{"formula": "α-GeTe", "case": "+1% uniaxial strain along [1-100], other dimensions held", "xc": "MN12-SX", "theoretical direct band gap [eV]": 1.729}
{"formula": "Nb2SrBa3O9", "sg": "P-3m1", "case": "-4.5% biaxial strain in the (10-10) plane", "experiment": "unstrained Nb2SrBa3O9 (P63/mmc): volume = 16.33 Å³/atom (diffraction)", "xc": "DFT (PBEsol)", "average volume per atom [Å³ per atom]": 14.7}
{"formula": "cubic perovskite TaKO3", "case": "-1.2% uniaxial strain along [001]", "experiment": "unstrained TaKO3 (Pm-3m): band gap = 3.5 eV (powder, diffuse reflectance)", "xc": "hybrid DFT (HSE06)", "theoretical VBM–CBM gap [eV]": 3.56}
{"formula": "Ga4HgZnAg2La2", "sg": "C222", "xc": "HISS", "theoretical VBM–CBM gap [eV]": 0.00}
{"formula": "Au4AgBa2As3", "sg": "P-4m2", "xc": "hybrid DFT (HSE06)", "ΔHf [eV/atom]": -0.56}
{"formula": "Mo5Lu", "sg": "P4/mmm", "case": "+1% uniaxial strain along [100]", "xc": "PBEsol+SOC", "electronic DOS in a window of about ±0.2 eV centered on the Fermi energy [states/eV per atom]": 0.773}
{"formula": "MgIn2SeS3", "sg": "P1", "xc": "DFT (PBEsol)", "vL (polycrystal) [km/s]": 3.549, "S-wave velocity of the polycrystalline material [km/s]": 1.966, "θD from elastic constants [K]": 221.4}
{"formula": "TaTlF6", "sg": "R-3", "xc": "TM", "theoretical direct band gap [eV]": 4.643}
{"formula": "SiGe3O8", "sg": "P1", "xc": "DFT (r2SCAN)", "theoretical VBM–CBM gap [eV]": 4.71}
{"formula": "Mo2SiGe", "sg": "Pmmm", "xc": "BEEF-vdW", "ΔHf [eV/atom]": 0.12}
{"formula": "LiTaF6", "sg": "C2/m", "case": "on the lattice of LiVF6", "xc": "DFT (r2SCAN)", "softest optical mode frequency at q = 0 (negative if unstable) [cm^-1]": -66.76, "relative permittivity εr (electronic contribution, averaged over directions)": 2.178, "n∞ (orientational average)": 1.476}
{"formula": "CoGe2", "sg": "Cmce", "case": "+1.5% biaxial strain in the (001) plane, other dimensions held", "xc": "PET-OMat-S (machine-learned potential)", "energy difference ΔE with respect to the unstrained lattice [meV per atom]": 5.667, "average in-plane stress (tensile positive) [GPa]": 4.015}
{"formula": "CrB-type ScSi", "case": "at 7.5 GPa", "xc": "DFT (PBEsol)", "softest optical mode frequency at q = 0 (negative if unstable) [cm^-1]": 200.3}
{"formula": "GaBNAs", "sg": "P-6m2", "case": "-3% biaxial strain in the (0001) plane", "xc": "rev-vdW-DF2", "remark": "without LO-TO splitting", "highest phonon wavenumber at q = 0 (without LO–TO splitting) [cm^-1]": 1014}
{"formula": "ZnMg3O4", "sg": "Pm-3m", "case": "-3% uniaxial strain along [111]", "xc": "MACE-MPA-0 (machine-learned potential)", "average volume per atom [Å³ per atom]": 9.6}
{"formula": "In2MgSiO6", "sg": "R-3", "xc": "SevenNet-l3i5+D3(BJ) (machine-learned potential)", "incompressibility [GPa]": 142}
{"formula": "BaSeO4", "sg": "I41/amd", "experiment": "BaSeO4 (Pnma): formation enthalpy = -1168 kJ/mol (powder, 298 K, precipitation calorimetry)", "xc": "mBEEF", "ΔHf [eV/atom]": -1.94}
{"formula": "HgSrAsH", "sg": "P3m1", "xc": "DFT (LDA)", "softest optical mode frequency at q = 0 (negative if unstable) [cm^-1]": 91.79}
{"formula": "Zr3S2Se4", "sg": "R3", "case": "+2% uniaxial strain along [0001], other dimensions held", "xc": "vdW-DF-C09", "theoretical VBM–CBM gap [eV]": 0.53}
{"formula": "Ga2ScLa", "sg": "Fm-3m", "xc": "DFT (r2SCAN)", "mass per unit volume [g cm⁻³]": 5.883, "average nearest-neighbor distance [angstrom]": 3.095, "lattice constant a [angstrom]": 7.147, "mean distance d_avg of the 8 nearest atoms from the Ga site [angstrom]": 3.095}
{"formula": "Bi2O2Se", "sg": "I4/mmm", "case": "+4.5% shear strain between [001] and [110]", "xc": "PET-MAD-S 1.6 (machine-learned potential)", "energy difference ΔE with respect to the unstrained lattice [meV per atom]": 1.701, "σ_shear [GPa]": 0.697}
{"formula": "GaPS2TeSe", "sg": "P1", "case": "on the lattice of AlPS2TeSe", "xc": "DFT (LDA)", "theoretical direct band gap [eV]": 1.487}
{"formula": "HfBaTe3", "sg": "R-3c", "xc": "hybrid DFT (HSE06)", "average volume per atom [Å³ per atom]": 34.9}
{"formula": "LaNa2CsCl6", "sg": "R3", "xc": "DFT (PBEsol)", "softest optical mode frequency at q = 0 (negative if unstable) [cm^-1]": 41.01, "relative permittivity εr (electronic contribution, averaged over directions)": 2.725, "n∞ (orientational average)": 1.651, "optical anisotropy Δn (ne − no)": -0.013}